First-principles data

| crystal | symmetry | system | theory | remark | computed band gap [eV] | experimental value |
|---|---|---|---|---|---|---|
| BaTe | Pm-3m | - | PBEsol | - | 0.64 | - |
| Cu6S4Se4SnW | Imm2, #44 | (010) in-plane biaxial strain of +1.6% | HSE06 | - | 1.34 | - |
| LaCuZnAl2 | I-4m2 | - | r²SCAN+D4 | - | 0.00 | - |
| Ca2NI | P63/mmc | at 0.5 GPa | LAK | - | 2.87 | - |
| L12 Rh3Zr | Pm-3m, #221 | ε_biax = +3.6% in the (111) plane, all other strains zero | r²SCAN-L | - | 0.00 | - |
| GeSeSnTe | P21/m, #11 | +2% uniaxial strain parallel to [010] | HSE06 | doubtful: the step to a band edge, which was taken from another method's bands, may not hold here | 0.82 | - |
| Ag2BaSeSiTe3 | Cm, #8 | - | HSE06 | - | 1.16 | - |
| CaF6Ge | Fm-3m, #225 | - | HSE06 | - | 8.82 | - |
| WMo3Te8 | Imm2 | +3% biaxial strain in the (010) plane, other dimensions held | GW (G₀W₀@r²SCAN) | - | 0.86 | - |
| I2K | R-3m, #166 | - | DD-r²SCANH | - | 2.91 | - |
| Al3As2Sb | P3m1, #156 | (0001) in-plane biaxial strain of +1% | RS-DDH | - | 1.22 | - |
| Ag2BaBr8 | I422, #97 | - | N12-SX | - | 0.00 | - |
| BaPtS | P63/mmc, #194 | - | HSE06 | - | 0.00 | - |
| CuMg2Sc | P4mm, #99 | - | PBEsol | - | 0.00 | - |
| CaZn2Sn | Fm-3m | - | BEEF-vdW | - | 0.00 | - |
| ordered SnSe0.5S1.5 | C2, #5 | - | HSE12s | - | 2.76 | - |
| SW | I41md, #109 | lattice parameters set to NbS values | HSE06 | - | 0.00 | - |
| Ti3PtN | Pm-3m | on the lattice of Cr3PtN | LDA (VWN) | - | 0.00 | - |
| NbO4Y | I41/amd, #141 | lattice parameters set to YVO4 values | PBEsol | - | 4.21 | unstrained NbO4Y (monoclinic fergusonite, C2/c): band gap = 4.56 eV (powder, 300 K, diffuse reflectance) |
| Ba2Nb2O7 | C2/m, #12 | +3% uniaxial strain parallel to [010] | evGW0@r²SCAN | - | 5.97 | - |
| CaMgPd2Ge2 | P-3m1 | - | HISS | - | 0.00 | - |
| CoRuSi3V | R3m, #160 | ε_biax = +2% in the (0001) plane, all other strains zero | WC | - | 0.00 | - |
| C4HfScTi2 | P2/m, #10 | - | PBEsol | - | 0.00 | - |
| Sr2Sc3InO8 | Cm | +2.25% biaxial strain in the (100) plane | HSE06 | - | 4.76 | - |
| O4PtSr2 | Cmmm, #65 | lattice parameters set to Ca2PtO4 values | HSE06 | - | 2.52 | - |
| Al2SSi | I-42d, #122 | - | HSE06 | - | 1.77 | - |
| SnSSe | P63mc | - | optB88-vdW | - | 0.42 | SnSSe (alloy, P-3m1): band gap = 1.59 eV (nanostructure, diffuse reflectance) |
| AgMg6Pt | I4/mmm, #139 | - | HISS+SOC | - | 0.00 | - |
| AlHfNb2 | P4/mmm, #123 | lattice parameters set to TaNb2Al values | HSE06 | - | 0.00 | - |
| GeSi3 | Pmmn | -1.5% biaxial strain in the (001) plane | GFN1-xTB (tight binding) | - | 0.21 | - |
| VRuBi | F-43m | - | PBEsol | - | 0.19 | - |
| HfSn3S6Te2 | P3m1 | - | HSE06+D3(BJ) | - | 0.00 | - |